Calculated properties

crystal & symmetry & case & functional & result & expt. \\
\hline
tetragonal LaMnGa$_3$ & I$\bar{4}$m2, No. 119 & double counting: fixed, kelvin: 600 & PBEsol+DMFT at 600 K with a fixed double counting & minimum of the magnetic-ion character at the VBM and at the CBM (DMFT, 0 if gapless or if the gap is set by a wide band) 0.0 % & - \\
hexagonal Cs$_3$OI & P6$_3$/mmc, No. 194 & - & r2SCAN+rVV10 & density 4.62 g/cm3; decomposition energy ΔE$_d$ (compound minus competing phases) -63 meV per atom; atomization energy per atom 2.83 eV/atom & - \\
tetragonal Li$_2$CaTa$_2$O$_7$ & I4/mmm, No. 139 & - & r²SCAN & elastic shear modulus 86 GPa; Young's modulus of elasticity 209 GPa & - \\
orthorhombic C$_3$H$_3$S$_2$I & Fmm2, No. 42 & - & r2SCAN+D4 & formation energy per atom 0.07 eV/atom & - \\
orthorhombic FeOCl·H$_2$O & Aem2, No. 39 & - & r2SCAN+rVV10 & V/N 14.7 Å³ per atom & - \\
monoclinic Cs$_2$CoO$_3$ & C2/m, No. 12 & - & r2SCAN+U & density 4.69 g/cm3; decomposition energy ΔE$_d$ (compound minus competing phases) 33 meV per atom & - \\
orthorhombic BaAlH$_3$ & Cmcm, No. 63 & - & HSE & calculated min. direct gap 1.32 eV & - \\
PbBiO2Cl & I4mm & - & r2SCAN+rVV10 & calculated energy gap 2.28 eV & PbBiO2Cl (alloy, I4/mmm): band gap 2.55 eV (optical absorption edge) \\